Al2TeO6 (P42/mnm)
functional: hybrid DFT (HSE06)
volume: 9.6 Å³/atom

AgCr2Te4 (Fd-3m)
functional: DFT (r2SCAN)
volume: 27.1 Å³/atom
experiment: volume 26.25 Å³/atom (diffraction)

Cr2Mo (No. 227)
functional: r2SCAN+rVV10
bulk modulus: 279 GPa

ordered HgSe0.5S0.5 (No. 122)
functional: r2SCAN+rVV10
volume: 27.3 Å³/atom

MnCa6O8 (No. 225)
functional: DFT (r2SCAN)
remark: with a line 93% as strong at 363 cm⁻¹
strongest infrared line: 312 cm⁻¹

CrMgB4 (110) surface (No. 55)
functional: DFT (PBEsol)
work function: 4.57 eV

Nd4OS4Cl2 (No. 36)
functional: r2SCAN+rVV10
remark: 4f moments left out
magnetic moment: 0.00 μB/atom

CaTeO3 (No. 4)
functional: hybrid DFT (HSE06)
computed band gap: 4.13 eV

Co2CuSiO5 (No. 12)
functional: r2SCAN+U
lowest optical vibration at Γ: 53 cm⁻¹

kesterite ZnCu2SiTe4
functional: DD-RSH-CAM with spin-orbit coupling
computed excess of the least direct gap over the band gap by DD-RSH-CAM: 0.24 eV

ilmenite BiNaO3, donors: 10, acceptors: 10, bias: 0.3
functional: Kwant, on bands from r2SCAN with spin-orbit coupling
remark: or less, for an indirect gap, without phonons
peak forward tunnelling current: -6 log₁₀ of A/cm²

Nb3GaN4 (No. 221)
functional: DFT (r2SCAN)
ratio of the second-greatest to the greatest of the three principal plasma energies: 1
share of sunlight that a flat surface absorbs: 16 %
transmittance of daylight through a film 10 nm thick: 44 %
plasmonic quality −ε1/ε2 at 800 nm: 2.80
reflectance at 800 nm: 90 %